DFT results

Compound, Symmetry, System, Functional, Remark, Result, lab value
K2PbSnIBrCl4, P-1, (1-10) surface, r2SCAN+rVV10, -, surface energy 0.2 J/m^2, -
α-aluminum fluoride, -, -, TASK, -, TASK-calculated energy separation between the lowest direct gap and the fundamental gap 0.00 eV, -
NaLi2Tl3Cu2In2S10, C2, -, HSE06 hybrid DFT, -, computed direct band gap 1.17 eV; computed band-gap energy (incl. SOC) 1.18 eV, -
HfAl2Si(001) surface, I4/mmm, -, r2SCAN meta-GGA, -, surface energy 1.4 J/m^2, -
BaPd(010) surface, Cmcm, -, DFT (PBEsol), -, surface energy 0.3 J/m^2, -
Ti3Ru6AlGe2(132) surface, Immm, -, r2SCAN meta-GGA, -, work function Φ 4.4 eV, -
Cs6Sc8O15, C2/m, -, "a learned potential, on slabs that it relaxed and DFT didn't", -, "area-weighted surface energy of the Wulff shape (MLIP-relaxed slabs, no DFT relaxation) 0.38 J/m^2; area fraction of the dominant facet family in the Wulff shape (MLIP-relaxed slabs, no DFT relaxation) 41 %; equilibrium morphology flatness from MLFF-optimised slabs without DFT re-optimisation 1.28; elongation of the Wulff construction from slabs optimized with a machine learning interatomic potential but not with DFT 1.86; sphericity of the equilibrium crystal shape from slabs relaxed with a machine-learning potential rather than DFT 0.79", -
ScZr4N5, I4/m, -, r2SCAN meta-GGA, -, shear modulus 167 GPa; modulus of elasticity in tension 411 GPa, -
PbP2O7, P-1, -, r2SCAN+rVV10, -, magnetic moment 0.0 μB/atom, -
SrPtO3, Pnma, -, HSE06 hybrid DFT, -, computed Eg 1.7 eV, -
BaCoO2, Cmmm, -, r2SCAN+U, -, cell volume per atom 15 Å^3/atom, BaCoO2 (P3121): volume 16.62 Å³/atom (diffraction)
LiAlC, F-43m, -, PBE0, -, formation enthalpy -0.2 eV atom⁻¹, -
Ho3Cu3AlSi2, Cmc21, -, r2SCAN meta-GGA, 4f moments left out, magnetic moment 0.0 μB/atom, -
OsInGa(100) surface, Fdd2, -, r2SCAN+rVV10, -, surface energy 1.6 J/m^2, -
AuGaO2, R-3m, -, G₀W₀@r2SCAN (with r2SCAN's spin-orbit coupling added), -, computed Eg^dir (G0W0+SOC) 2.74 eV; computed offset of the smallest direct gap above the band gap in G0W0 with SOC 1.69 eV, -
MgCd2O3, Immm, -, r2SCAN meta-GGA, -, shear modulus 66 GPa; modulus of elasticity in tension 174 GPa, -